Calculated properties

With r2SCAN+U, we obtain for AlNi15Y16O55F (R3m, No. 160) a D_calc of 5.67 g cm⁻³. With r2SCAN, we obtain for K8Li4Ba3Ni3As6S6 (Pmma) a cell volume per atom of 25.5 Å^3/atom. With r2SCAN, we obtain for a dilute Cu impurity in UB2C (R-3m, No. 166) a ΔH_sol(Cu) of 2.46 eV, a copper solution energy E_sol at saturation of 2.46 eV, a lattice volume change per dissolved copper atom of 10.6 Å^3 and a solution enthalpy difference (at saturation minus from the element) of 0.00 eV. With r2SCAN+rVV10, we obtain for CuAt (F-43m, No. 216) a bulk modulus B_0 of 42 GPa. Calculations on SnMgK2 (Cmcm, No. 63) with r2SCAN yield a D_calc of 2.45 g cm⁻³ and an energy above the convex hull of competing phases of 8 meV per atom. Calculations on CrTiC2 (R-3m, No. 166) with r2SCAN yield a D_calc of 5.45 g cm⁻³, an energy above the convex hull of competing phases of 66 meV per atom, an atomization energy per atom of 6.27 eV atom⁻¹ and a DOS at E_F of 0.49 per eV per atom. Calculations on Y3GeN2 (P63/mmc) with r2SCAN yield a total magnetic moment per atom of 0.00 μB per atom. With r2SCAN, we obtain for the (102) Rh4GeB surface (Pnma, No. 62) a WF of 4.86 eV. Calculations on Ta3Cu6La3Ba6O25 (Cmmm, No. 65) with r2SCAN yield a total magnetic moment per atom of 0.00 μB per atom. Calculations on Cs2TeBrClF4 (P-1, No. 2) with r2SCAN yield a shear modulus of 5 GPa and a Young's modulus (Y) of 12 GPa. With r2SCAN, we obtain for InAl4N5 (Cmc21) a D_calc of 4.31 g cm⁻³, an energy above the convex hull of competing phases of 24 meV per atom and an atomization energy per atom of 5.37 eV atom⁻¹. Calculations on BeNiTa (P4/nmm, No. 129) with r2SCAN yield an enthalpy of formation of -0.20 eV atom⁻¹. Calculations on CsLa(CO3)2 (C2/c) with HSE06 yield a theoretical band gap of 6.08 eV. Calculations on Mn12Ge11O36C (P1, No. 1) with HSE06 (remark: the magnetic order is undecided) yield a total magnetic moment per atom of 0.00 μB per atom. With r2SCAN+rVV10, we obtain for MoHgTe2 (P-6m2, No. 187) a D_calc of 8.57 g cm⁻³ and an atomization energy per atom of 3.14 eV atom⁻¹. Calculations on ScS (P63/mmc) with PBEsol yield an enthalpy of formation of -1.96 eV atom⁻¹. When ScS (Fm-3m) is measured, the formation enthalpy is -413 kJ/mol (powder, 298 K, mass-loss Knudsen effusion).